r²SCAN predicts that Ta2Nb2CN3 (I4/mmm) (at 2.5 GPa) has a lattice constant a of 4.411 angstrom, a lattice constant c of 8.846 angstrom, a mass density of 11.61 g cm⁻³, an avg. NN distance rNN of 2.186 angstrom, a shortest Ta–X distance (X in the first shell) of 2.205 angstrom and a longest center-to-vertex distance in the Ta coordination polyhedron of 2.211 angstrom.
r²SCAN predicts that Pt8Ge3Si5 (Pm) has a lattice constant a of 5.665 angstrom, a b-axis lattice constant of 7.300 angstrom, a lattice constant c of 6.037 angstrom, a mass density of 12.77 g cm⁻³, an avg. NN distance rNN of 2.430 angstrom and a cell angle beta (conventional cell) of 90.22 degrees.
GGA-PBEsol gives Ni2Fe3 (Fmmm) (+1% (001) biaxial strain) a lattice constant a of 3.074 angstrom, a b-axis lattice constant of 3.795 angstrom, a lattice constant c of 18.73 angstrom, a mass density of 8.659 g cm⁻³, an avg. NN distance rNN of 2.402 angstrom and a shortest Fe–X distance (X in the first shell) of 2.395 angstrom.
GGA-PBEsol predicts that scandium orthoaluminate (R32) (+1% strain applied along the [0001] axis) has a lattice constant a of 5.052 angstrom, a lattice constant c of 13.70 angstrom, a mass density of 3.946 g cm⁻³, an avg. NN distance rNN of 1.959 angstrom, a shortest Sc–X distance (X in the first shell) of 2.011 angstrom and a longest center-to-vertex distance in the Sc coordination polyhedron of 2.196 angstrom. In the lab, unstrained ScAlO3 (perovskite, Pnma) shows a density of 4.28 g/cm³.
GGA-PBE gives In3GaO6 (Cm) (+1.6% (001) biaxial strain) a lattice constant a of 11.82 angstrom, a b-axis lattice constant of 3.352 angstrom, a lattice constant c of 7.190 angstrom, a mass density of 6.229 g cm⁻³, an avg. NN distance rNN of 2.033 angstrom and a shortest In–X distance (X in the first shell) of 2.050 angstrom.
GGA-PBE gives Ba6GeN2Te (P-6m2) (-0.5% (0001) biaxial strain) a lattice constant a of 7.585 angstrom, a lattice constant c of 6.741 angstrom, a mass density of 5.202 g cm⁻³, an avg. NN distance rNN of 2.917 angstrom, a shortest N–X distance (X in the first shell) of 2.691 angstrom and a longest center-to-vertex distance in the N coordination polyhedron of 2.708 angstrom.
GGA-PBEsol gives cubic SrZrO3 (Pm-3m) a lattice constant a of 4.134 angstrom, a mass density of 5.333 g cm⁻³ and an avg. NN distance rNN of 2.238 angstrom. Experiment gives it a = 4.154 Å (cubic perovskite, high-temperature phase, stable above 1360 K) and a density of 5.48 g/cm³ (cubic, theoretical (X-ray) density).
PBE+U gives EuBrI (Pnma) a lattice constant a of 8.509 angstrom, a b-axis lattice constant of 4.863 angstrom and a lattice constant c of 9.834 angstrom. Measurements on it find a = 8.372, b = 4.74, c = 9.799 Å (293 K, diffraction, on the paper's own axes).
GGA-PBE gives Ag3NiHo5 (P6_3/mcm) a lattice constant a of 8.850 angstrom and a lattice constant c of 6.448 angstrom.
GGA-PBE gives Co2NiAl (I4/mmm) a lattice constant a of 3.543 angstrom, a lattice constant c of 7.283 angstrom, a mass density of 7.394 g cm⁻³ and an avg. NN distance rNN of 2.505 angstrom.
GGA-PBEsol gives InSbTe3 (Cm) (pressurized to 2 GPa) a lattice constant a of 13.05 angstrom, a b-axis lattice constant of 4.175 angstrom, a lattice constant c of 6.352 angstrom, a mass density of 6.278 g cm⁻³, an avg. NN distance rNN of 2.790 angstrom and a shortest In–X distance (X in the first shell) of 2.780 angstrom.
GGA-PBE gives AlTa (R-3m) a lattice constant a of 2.922 angstrom, a lattice constant c of 14.07 angstrom, a mass density of 9.955 g cm⁻³, an avg. NN distance rNN of 2.889 angstrom and a minimum pair distance r_min around Al sites of 2.889 angstrom.
GGA-PBE gives Rh2O3(III)-type indium sesquioxide (+1.5% (001) biaxial strain) a lattice constant a of 5.672 angstrom, a b-axis lattice constant of 5.865 angstrom, a lattice constant c of 15.93 angstrom, a mass density of 6.958 g cm⁻³, an avg. NN distance rNN of 2.163 angstrom and a shortest O–X distance (X in the first shell) of 2.150 angstrom. As measured, unstrained In2O3 (cubic, Ia-3) has a density of 7.18 g/cm³ (298 K).
GGA-PBE predicts that tetragonal Ruddlesden-Popper Sr3Hf2O7 (I4/mmm) (at 10 GPa) has a lattice constant a of 4.046 angstrom, a lattice constant c of 20.55 angstrom, a mass density of 7.222 g cm⁻³, an avg. NN distance rNN of 2.153 angstrom, a shortest Hf–X distance (X in the first shell) of 2.024 angstrom and a longest center-to-vertex distance in the Hf coordination polyhedron of 2.055 angstrom.
GGA-PBE predicts that Al5Co2Ru3 (P2/m) (+1.5% strain applied along the [100] axis) has a lattice constant a of 6.679 angstrom, a b-axis lattice constant of 2.949 angstrom, a lattice constant c of 6.566 angstrom, a mass density of 7.139 g cm⁻³, an avg. NN distance rNN of 2.531 angstrom and a shortest Al–X distance (X in the first shell) of 2.502 angstrom.
GGA-PBEsol gives Mg4Ga2O7 (P63/mmc) a lattice constant a of 3.231 angstrom, a lattice constant c of 32.33 angstrom, a mass density of 3.962 g cm⁻³, an avg. NN distance rNN of 1.959 angstrom, a shortest Ga–X distance (X in the first shell) of 1.865 angstrom and a longest center-to-vertex distance in the Ga coordination polyhedron of 2.093 angstrom.
GGA-PBE gives AlInSb2 (R3m) (pressurized to 0.5 GPa) a lattice constant a of 4.528 angstrom, a lattice constant c of 22.20 angstrom, a mass density of 4.871 g cm⁻³, an avg. NN distance rNN of 2.729 angstrom, a shortest Al–X distance (X in the first shell) of 2.682 angstrom and a longest center-to-vertex distance in the Al coordination polyhedron of 2.740 angstrom.
PBE+D3(BJ) gives antimony sulphoiodide (Pnma) (+2% (001) biaxial strain) a lattice constant a of 8.602 angstrom, a b-axis lattice constant of 4.138 angstrom, a lattice constant c of 9.946 angstrom, a mass density of 5.267 g cm⁻³, an avg. NN distance rNN of 2.705 angstrom and a shortest Sb–X distance (X in the first shell) of 2.498 angstrom. When SbSI (Pnma) is measured, a = 8.52, b = 4.1, c = 10.13 Å (diffraction, on the paper's own axes). When unstrained SbSI (Pnma) is measured, the density is 5.33 g/cm³ (308 K, X-ray).
r²SCAN predicts that indium metaphosphate (Cc) (-0.5% (001) biaxial strain) has a lattice constant a of 13.55 angstrom, a b-axis lattice constant of 6.578 angstrom, a lattice constant c of 9.708 angstrom, a mass density of 3.398 g cm⁻³, an avg. NN distance rNN of 1.554 angstrom and a shortest O–X distance (X in the first shell) of 1.477 angstrom. Experiment gives unstrained InP3O9 (monoclinic, Cc) a density of 3.44 g/cm³ (calculated from lattice parameters).
GGA-PBE gives Au2K3Rb3O2 (P-4m2) (-1.2% strain applied along the [110] axis) a lattice constant a of 5.461 angstrom, a lattice constant c of 10.95 angstrom, a mass density of 4.067 g cm⁻³, an avg. NN distance rNN of 2.933 angstrom, a shortest K–X distance (X in the first shell) of 2.650 angstrom and a longest center-to-vertex distance in the K coordination polyhedron of 2.731 angstrom.
GGA-PBE predicts that Mn4As2P (Cmcm) has a lattice constant a of 3.259 angstrom, a b-axis lattice constant of 13.32 angstrom and a lattice constant c of 17.48 angstrom.
GGA-PBEsol gives tetramanganese nitride (Pm-3m) a lattice constant a of 3.685 angstrom, a mass density of 7.756 g cm⁻³, an avg. NN distance rNN of 1.995 angstrom, a shortest Mn–X distance (X in the first shell) of 1.843 angstrom and a longest center-to-vertex distance in the Mn coordination polyhedron of 2.606 angstrom. Experiment gives it a = 3.857 Å (perovskite) and a density of 6.76 g/cm³ (X-ray).
GGA-PBE gives hexagonal vanadium diboride (-3% (0001) biaxial strain) a lattice constant a of 2.907 angstrom, a lattice constant c of 3.080 angstrom, a mass density of 5.346 g cm⁻³, an avg. NN distance rNN of 1.878 angstrom, a shortest B–X distance (X in the first shell) of 1.678 angstrom and a longest center-to-vertex distance in the B coordination polyhedron of 1.678 angstrom. Experiment gives unstrained VB2 (AlB2 type, P6/mmm) a density of 5.1 g/cm³ (X-ray density). Experiment gives unstrained VB2 (hexagonal, P6/mmm) a = 3, c = 3.1 Å.
GGA-PBEsol predicts that GaCo3Mn3Ge (P4mm) (-1% strain applied along the [001] axis) has a lattice constant a of 3.828 angstrom, a lattice constant c of 6.221 angstrom, a mass density of 8.818 g cm⁻³, an avg. NN distance rNN of 2.428 angstrom, a shortest Co–X distance (X in the first shell) of 2.415 angstrom and a longest center-to-vertex distance in the Co coordination polyhedron of 2.709 angstrom.